## Al4As3Sb (space group Pmm2, orthorhombic)
r2SCAN meta-GGA results
lattice parameter a: 4.102 Å
b lattice parameter: 8.214 Å
c: 5.796 Å
ρ: 3.864 g cm⁻³
average nearest-neighbor distance: 2.487 Å
d_min(Sb–first shell): 2.616 Å

## ThSi2-type YSi2 (space group I41/amd, tetragonal), -1.5% (110) biaxial strain
r2SCAN meta-GGA results
lattice parameter a: 3.971 Å
c: 14.33 Å
ρ: 4.264 g cm⁻³
average nearest-neighbor distance: 2.556 Å
d_min(Y–first shell): 3.013 Å
longest center-to-vertex distance in the Y coordination polyhedron: 3.114 Å
observed: unstrained YSi2 (alpha-ThSi2 type, I41/amd): a = 4.04, c = 13.42 Å; unstrained YSi2 (tetragonal, I41/amd): density = 4.39 g/cm³ (theoretical density)

## AlIn3Si2S2 (space group C2, monoclinic)
HSE06 hybrid DFT results
lattice parameter a: 13.25 Å
b lattice parameter: 5.922 Å
c: 5.795 Å
ρ: 3.971 g cm⁻³
average nearest-neighbor distance: 2.453 Å
angle β between the conventional lattice vectors a and c: 115.3 deg

## Pb4SnTe5 (space group R-3m, rhombohedral)
r2SCAN meta-GGA results
lattice parameter a: 4.597 Å
c: 56.34 Å
ρ: 7.660 g cm⁻³
average nearest-neighbor distance: 3.244 Å

## Ca5B3O9F (space group Cm, monoclinic), ε_[010] = -0.75%, uniaxial
r2SCAN meta-GGA results
lattice parameter a: 8.141 Å
b lattice parameter: 15.92 Å
c: 3.540 Å
ρ: 2.917 g cm⁻³
average nearest-neighbor distance: 1.687 Å
d_min(F–first shell): 2.357 Å
observed: Ca5B3O9F (Cm): a = 8.129, b = 16.051, c = 3.539 Å (diffraction structure determination, on the paper's own axes)

## Sc2TeS (space group P63/mmc, hexagonal), -3.6% (0001) biaxial strain
r2SCAN meta-GGA results
lattice parameter a: 3.713 Å
c: 13.48 Å
ρ: 5.149 g cm⁻³
average nearest-neighbor distance: 2.644 Å
d_min(Sc–first shell): 2.551 Å
longest center-to-vertex distance in the Sc coordination polyhedron: 2.551 Å

## A15 Cr3Pt (space group Pm-3n, cubic), P = 6 GPa
r2SCAN meta-GGA results
lattice parameter a: 4.605 Å
ρ: 11.94 g cm⁻³
average nearest-neighbor distance: 2.371 Å
d_min(Cr–first shell): 2.303 Å
longest center-to-vertex distance in the Cr coordination polyhedron: 2.820 Å
dilatation ΔV/V: -2.033 %
observed: Cr3Pt (Pm-3n) at ambient pressure: a = 4.712 Å (diffraction)

## Co2Fe (space group C2/c), +1.2% uniaxial strain along [010]
DFT (PBEsol) results
lattice parameter a: 7.283 Å
b lattice parameter: 4.360 Å
c: 4.750 Å
ρ: 8.964 g cm⁻³
average nearest-neighbor distance: 2.424 Å
d_min(Co–first shell): 2.424 Å

## wakefieldite (YVO4), P = 1.5 GPa
r2SCAN meta-GGA results
lattice parameter a: 7.101 Å
c: 6.282 Å
ρ: 4.274 g cm⁻³
average nearest-neighbor distance: 1.805 Å
d_min(V–first shell): 1.709 Å
longest center-to-vertex distance in the V coordination polyhedron: 1.709 Å
observed: YVO4 (wakefieldite, I41/amd) at ambient pressure: density = 4.21 g/cm³ (synthetic); YVO4 (zircon type, I41/amd) at ambient pressure: a = 7.118, c = 6.289 Å (single crystal)

## TaWS3Se (space group P3m1, trigonal)
r²SCAN+D3(BJ) results
lattice parameter a: 3.274 Å
c: 12.50 Å
ρ: 7.731 g cm⁻³
average nearest-neighbor distance: 2.455 Å

## HfMo2O8 (space group P-3m1, trigonal), -3.6% (0001) biaxial strain
HSE06+D3 results
lattice parameter a: 5.615 Å
c: 6.512 Å
ρ: 4.654 g cm⁻³
average nearest-neighbor distance: 1.763 Å
d_min(Mo–first shell): 1.694 Å
longest center-to-vertex distance in the Mo coordination polyhedron: 1.764 Å

## CuGa3As2Se2 (space group P-4m2)
r2SCAN meta-GGA results
lattice parameter a: 3.977 Å
c: 11.28 Å
ρ: 5.403 g cm⁻³
average nearest-neighbor distance: 2.427 Å

## Hf2ZrTiN4 (space group P4mm, tetragonal)
DFT (PBEsol) results
lattice parameter a: 3.156 Å
c: 8.894 Å
ρ: 10.35 g cm⁻³
average nearest-neighbor distance: 2.176 Å

## CaAuZn2Ge (space group I4mm, tetragonal)
r2SCAN meta-GGA results
lattice parameter a: 4.162 Å
c: 11.12 Å
ρ: 7.591 g cm⁻³
average nearest-neighbor distance: 2.664 Å

## PtPd2Cu (space group Cmmm)
r2SCAN meta-GGA results
lattice parameter a: 5.392 Å
b lattice parameter: 7.728 Å
c: 2.736 Å
ρ: 13.73 g cm⁻³
average nearest-neighbor distance: 2.696 Å

## BaMgAlSn2 (space group I-4m2)
r2SCAN meta-GGA results
lattice parameter a: 4.686 Å
c: 12.97 Å
ρ: 4.968 g cm⁻³
average nearest-neighbor distance: 3.033 Å
d_min(Mg–first shell): 2.874 Å
longest center-to-vertex distance in the Mg coordination polyhedron: 2.874 Å

## InAl2As3 (space group Imm2, orthorhombic), P = 1 GPa
r2SCAN meta-GGA results
lattice parameter a: 4.088 Å
b lattice parameter: 12.27 Å
c: 5.792 Å
ρ: 4.500 g cm⁻³
average nearest-neighbor distance: 2.469 Å
d_min(As–first shell): 2.439 Å

## Y4Hf3ZrSb4 (space group C2/m)
r2SCAN meta-GGA results
lattice parameter a: 6.032 Å
b lattice parameter: 16.57 Å
c: 6.032 Å
ρ: 8.097 g cm⁻³
average nearest-neighbor distance: 3.054 Å
angle β between the conventional lattice vectors a and c: 90.32 deg

## PbSi5C4Ge2 (space group P3m1, trigonal)
r2SCAN meta-GGA results
lattice parameter a: 3.434 Å
c: 17.34 Å
ρ: 5.072 g cm⁻³
average nearest-neighbor distance: 1.983 Å

## PtPdAgAl (space group P4mm)
r2SCAN meta-GGA results
lattice parameter a: 2.892 Å
c: 7.239 Å
ρ: 11.97 g cm⁻³
average nearest-neighbor distance: 2.648 Å

## Tl2PdCl3Br (space group Amm2, orthorhombic)
r2SCAN meta-GGA results
lattice parameter a: 4.233 Å
b lattice parameter: 10.46 Å
c: 10.06 Å
ρ: 5.231 g cm⁻³
average nearest-neighbor distance: 2.617 Å
d_min(Cl–first shell): 2.317 Å

## Y2ScInN4 (space group P4mm, tetragonal), +2% (001) biaxial strain
r2SCAN meta-GGA results
lattice parameter a: 3.446 Å
c: 9.312 Å
ρ: 5.911 g cm⁻³
average nearest-neighbor distance: 2.259 Å
d_min(Sc–first shell): 2.174 Å
longest center-to-vertex distance in the Sc coordination polyhedron: 2.437 Å

## SnSi6C2Ge5 (space group R3m)
r2SCAN meta-GGA results
lattice parameter a: 3.764 Å
c: 64.76 Å
ρ: 4.229 g cm⁻³
average nearest-neighbor distance: 2.202 Å

## PtPbBiO6 (space group P312, trigonal), +1.2% (0001) biaxial strain
r2SCAN meta-GGA results
lattice parameter a: 5.512 Å
c: 4.799 Å
ρ: 9.299 g cm⁻³
average nearest-neighbor distance: 2.057 Å
d_min(O–first shell): 1.996 Å
longest center-to-vertex distance in the O coordination polyhedron: 2.152 Å

## MgSc2ZrO (space group P4/mmm, tetragonal)
r2SCAN meta-GGA results
lattice parameter a: 4.436 Å
c: 4.559 Å
ρ: 4.099 g cm⁻³
average nearest-neighbor distance: 2.414 Å

## VMoNbS6 (space group Cm, monoclinic)
r²SCAN+D3(BJ) results
lattice parameter a: 16.72 Å
b lattice parameter: 3.224 Å
c: 6.281 Å
ρ: 4.443 g cm⁻³
average nearest-neighbor distance: 2.372 Å
angle β between the conventional lattice vectors a and c: 107.4 deg

## Mo3WN4 (space group P-6m2, hexagonal)
r2SCAN meta-GGA results
lattice parameter a: 5.719 Å
c: 2.858 Å
ρ: 10.83 g cm⁻³
average nearest-neighbor distance: 2.159 Å
mean interatomic distance between molybdenum and its 6 nearest neighbouring atoms: 2.189 Å

## SrTe (space group P63/mmc, hexagonal), P = 6 GPa
HSE06 hybrid DFT results
lattice parameter a: 4.430 Å
c: 7.822 Å
ρ: 5.377 g cm⁻³
average nearest-neighbor distance: 3.219 Å
d_min(Te–first shell): 3.219 Å
longest center-to-vertex distance in the Te coordination polyhedron: 3.219 Å
observed: SrTe (rock-salt, Fm-3m) at ambient pressure: density = 4.83 g/cm³

## NOIF4 (space group I4cm, tetragonal), P = 3 GPa
HSE06+D3 results
lattice parameter a: 6.200 Å
ρ: 3.777 g cm⁻³
average nearest-neighbor distance: 1.740 Å
average nearest-neighbor distance at the 4-coordinate I site: 2.012 Å

## AgMnO2 (space group C2/m), +2% biaxial strain in the (100) plane
r2SCAN meta-GGA results
remark: not the ground state
lattice parameter a: 5.515 Å
b lattice parameter: 2.954 Å
c: 6.473 Å
ρ: 6.364 g cm⁻³
average nearest-neighbor distance: 1.987 Å
d_min(O–first shell): 1.948 Å

## Rh2ZnIn (space group P4/mmm, tetragonal), +2% (110) biaxial strain
r2SCAN meta-GGA results
lattice parameter a: 3.112 Å
c: 6.278 Å
ρ: 10.55 g cm⁻³
average nearest-neighbor distance: 2.642 Å
d_min(In–first shell): 2.731 Å
longest center-to-vertex distance in the In coordination polyhedron: 3.139 Å

## AgPdIn2Bi2 (space group F222, orthorhombic)
r2SCAN meta-GGA results
lattice parameter a: 5.798 Å
b lattice parameter: 9.863 Å
c: 9.913 Å
ρ: 10.10 g cm⁻³
average nearest-neighbor distance: 2.965 Å